crystal & space group & experiment & theory & result \\
\hline
MoTa3Co8 & P3m1 & - & MACE-MPA-0 (machine-learned potential) & elastic stiffness coefficient c44 67.12 GPa \\
BiGdO8V2 & No. 119 & - & MACE-MPA-0 (machine-learned potential) & elastic stiffness coefficient c44 33.57 GPa; Hill-averaged Poisson ratio 0.356; polycrystalline longitudinal elastic wave velocity vl 5.253 km/s; polycrystalline shear wave velocity 2.486 km/s; Debye temperature derived from elastic moduli 340.8 K \\
Al3In3N5P & No. 156 & - & PET-OMat-S (machine-learned potential) & elastic stiffness coefficient c44 51.58 GPa \\
As2Ga3Sb & No. 156 & - & PBEsol & elastic stiffness coefficient c44 32.93 GPa; Hill-averaged Poisson ratio 0.257; empirically predicted hardness HV 5.358 GPa; polycrystalline longitudinal elastic wave velocity vl 4.486 km/s; polycrystalline shear wave velocity 2.565 km/s; Debye temperature derived from elastic moduli 291.5 K \\
CdHgZn2Te4 & I-4 & - & Stillinger-Weber (force field) & elastic stiffness coefficient c44 23.09 GPa; Hill-averaged Poisson ratio 0.327; polycrystalline longitudinal elastic wave velocity vl 3.365 km/s; polycrystalline shear wave velocity 1.706 km/s; Debye temperature derived from elastic moduli 181.2 K \\
Si3Sn & No. 115 & - & PET-OMAD-S (machine-learned potential) & elastic stiffness coefficient c44 44.48 GPa \\
wurtzite InSb & No. 186 & InSb (F-43m): longitudinal speed of sound = 3.59 km/s (293 K), transverse speed of sound = 1.91 km/s (293 K), Debye temperature = 202 K; InSb (sphalerite, F-43m): Poisson's ratio = 0.27; InSb (zincblende, F-43m): microindentation hardness = 217 kgf/mm² (polycrystal) & r2SCAN & elastic stiffness coefficient c44 16.68 GPa; Hill-averaged Poisson ratio 0.279; empirically predicted hardness HV 3.224 GPa; polycrystalline longitudinal elastic wave velocity vl 3.535 km/s; polycrystalline shear wave velocity 1.957 km/s; Debye temperature derived from elastic moduli 198.0 K \\
face-centered cubic Pt & - & C44 = 76.5 GPa (single crystal, 300 K), Poisson's ratio = 0.39, longitudinal speed of sound = 3.96 km/s (298 K), transverse speed of sound = 1730 m/s, or 1.73 km/s (293 K), Debye temperature = 240 K (calorimetric, low-temperature limit) & LAK & elastic stiffness coefficient c44 30.91 GPa; Hill-averaged Poisson ratio 0.431; polycrystalline longitudinal elastic wave velocity vl 3.509 km/s; polycrystalline shear wave velocity 1.225 km/s; Debye temperature derived from elastic moduli 164.3 K \\
O9Sr3Ti2Zr & No. 164 & - & rigid-ion Morse (force field) & elastic stiffness coefficient c44 88.08 GPa \\
ClIn2P & No. 160 & - & PET-OMAD-S+D3(BJ) (machine-learned potential) & elastic stiffness coefficient c44 9.41 GPa; Hill-averaged Poisson ratio 0.333 \\
AlO3Y & No. 146 & - & MACE-MPA-0 (machine-learned potential) & elastic stiffness coefficient c44 47.44 GPa \\
Pb3SeSnTe3 & No. 123 & - & LDA & elastic stiffness coefficient c44 17.37 GPa; Hill-averaged Poisson ratio 0.245; polycrystalline longitudinal elastic wave velocity vl 3.374 km/s; polycrystalline shear wave velocity 1.960 km/s; Debye temperature derived from elastic moduli 207.4 K \\